DFT results

At the hybrid DFT (HSE06) level, V2IrRh (space group Cmmm) (+5.4% shear deformation between [100] and [001]) shows a near-Fermi-level density of states (DOS, window half-width ≈ 0.2 eV) of 0.227 states/eV per atom.
At the PBEsol+SOC level, Co3Ni (space group P-6m2) (-0.5% biaxial strain parallel to (0001)) shows a near-Fermi-level density of states (DOS, window half-width ≈ 0.2 eV) of 0.982 states/eV per atom, a max. atomic spin moment m_s of 1.628 μB and a maximum absolute local orbital moment of 0.069 μB.
At the DFT (r2SCAN) level, La2OsRhSi4 (space group Amm2) ([100] axis strained by +2%, remaining dimensions unchanged) shows a near-Fermi-level density of states (DOS, window half-width ≈ 0.2 eV) of 0.416 states/eV per atom, an E_strain of 5.412 meV atom⁻¹ and a uniaxial stress (tension positive) of 4.289 GPa.
According to DFT (r2SCAN), MnAu3Cd (space group P21/m) has a near-Fermi-level density of states (DOS, window half-width ≈ 0.2 eV) of 0.327 states/eV per atom, a spin polarization near the Fermi level of -16.72 % and a max. atomic spin moment m_s of 4.353 μB.
At the DFT (LDA) level, CuAl2-type AgIn2 shows a near-Fermi-level density of states (DOS, window half-width ≈ 0.2 eV) of 0.413 states/eV per atom.
At the vdW-DF3-opt1 level, Nb2AuAl (space group I4/mmm) shows a near-Fermi-level density of states (DOS, window half-width ≈ 0.2 eV) of 0.731 states/eV per atom and an average band velocity magnitude at E_F of 4.100 10⁵ m/s.
According to SOGGA, ordered Sn0.5Si0.125Ge0.375 (space group Pmm2) has a near-Fermi-level density of states (DOS, window half-width ≈ 0.2 eV) of 0.129 states/eV per atom.
At the AM05 level, Co3Zn4 (space group R-3m) (cell parameters taken from Ir3Zn4) (remark: doubtful: a control may not isolate what it is meant to, or may not be quite as described) shows a near-Fermi-level density of states (DOS, window half-width ≈ 0.2 eV) of 1.513 states/eV per atom, a spin polarization near the Fermi level of -65.67 % and a max. atomic spin moment m_s of 1.333 μB.
At the rev-vdW-DF2 level, Mn2CrTe6 (space group C2/m) shows a near-Fermi-level density of states (DOS, window half-width ≈ 0.2 eV) of 0.470 states/eV per atom, a spin polarization near the Fermi level of 18.76 % and a max. atomic spin moment m_s of 3.042 μB.
According to SCAN+rVV10, MoW2Se3Te3 (space group P3m1) has a near-Fermi-level density of states (DOS, window half-width ≈ 0.2 eV) of 0.296 states/eV per atom.
According to DFT (LDA), cubic perovskite BaNbO3 (space group Pm-3m) (at 12 GPa) has a near-Fermi-level density of states (DOS, window half-width ≈ 0.2 eV) of 0.230 states/eV per atom.
At the DFT-PBEsol level, AuAg (space group I41/amd) (initial structure: I41/amd) shows a near-Fermi-level density of states (DOS, window half-width ≈ 0.2 eV) of 0.259 states/eV per atom, an average band velocity magnitude at E_F of 12.22 10⁵ m/s, a Voigt–Reuss–Hill shear modulus of 34.03 GPa, an isotropic Young's modulus in the Voigt–Reuss–Hill (VRH) scheme of 94.72 GPa, a C11 of 172.7 GPa and a C12 of 127.2 GPa.
According to hybrid DFT (HSE06), Y2IrCu3 (space group R-3m) (cell parameters taken from Y2IrNi3) has a near-Fermi-level density of states (DOS, window half-width ≈ 0.2 eV) of 0.464 states/eV per atom.
As measured, Co (cubic close-packed (fcc), nanocrystalline, Fm-3m) has an ordered moment of 1.8 μB (film, 21.6 nm, for Co, 300 K, SQUID magnetometry). According to AM05, Co (space group Fm-3m) has a near-Fermi-level density of states (DOS, window half-width ≈ 0.2 eV) of 1.111 states/eV per atom, an average band velocity magnitude at E_F of 3.835 10⁵ m/s, a spin polarization near the Fermi level of -73.59 % and a max. atomic spin moment m_s of 1.664 μB.
At the DFT-PBEsol level, Zr5Ni4Al (space group P4/m) (uniaxially strained by +1.6% along [110]) shows a near-Fermi-level density of states (DOS, window half-width ≈ 0.2 eV) of 0.703 states/eV per atom, an E_strain of 1.517 meV atom⁻¹ and a uniaxial stress (tension positive) of 1.966 GPa.
According to DFT (LDA), CrMnPt6 (space group P4/mmm) has a near-Fermi-level density of states (DOS, window half-width ≈ 0.2 eV) of 1.204 states/eV per atom, a spin polarization near the Fermi level of 52.29 % and a max. atomic spin moment m_s of 3.666 μB.
At the DFT-PBEsol level, BaTiAs2 (space group P63/mmc) (on the lattice of BaHfAs2) shows a near-Fermi-level density of states (DOS, window half-width ≈ 0.2 eV) of 0.315 states/eV per atom.
According to DFT-PBEsol, Li2RuO3 (space group Immm) has a near-Fermi-level density of states (DOS, window half-width ≈ 0.2 eV) of 0.425 states/eV per atom, a spin polarization near the Fermi level of -14.19 % and a max. atomic spin moment m_s of 0.501 μB.
According to hybrid DFT (HSE06), CoPt3Ni2V3 (space group Imm2) has a near-Fermi-level density of states (DOS, window half-width ≈ 0.2 eV) of 0.816 states/eV per atom.
At the DFT (r2SCAN) level, Ta7W (space group Cmmm) (uniaxially strained by +2% along [100]) shows a near-Fermi-level density of states (DOS, window half-width ≈ 0.2 eV) of 1.170 states/eV per atom, an E_strain of 3.271 meV atom⁻¹ and a uniaxial stress (tension positive) of 2.764 GPa.
At the r²SCAN+D3(BJ) level, In2B3N4As (space group Imm2) (+4.5% biaxial strain in the (001) plane, other dimensions held) (remark: doubtful: the k-mesh, or the interpolation on it, may be too coarse) shows a near-Fermi-level density of states (DOS, window half-width ≈ 0.2 eV) of 0.217 states/eV per atom.
At the DFT-PBEsol level, Pd2Si (space group P-62m) (-1.5% uniaxial strain along [11-20]) shows a near-Fermi-level density of states (DOS, window half-width ≈ 0.2 eV) of 0.209 states/eV per atom, an E_strain of 1.101 meV atom⁻¹ and a uniaxial stress (tension positive) of -1.646 GPa.
At the DFT (r2SCAN) level, Sr2RuS4 (space group I4/mmm) shows a near-Fermi-level density of states (DOS, window half-width ≈ 0.2 eV) of 0.643 states/eV per atom.
According to DFT (r2SCAN), Au3Al5 (space group Pmmm) has a near-Fermi-level density of states (DOS, window half-width ≈ 0.2 eV) of 0.319 states/eV per atom.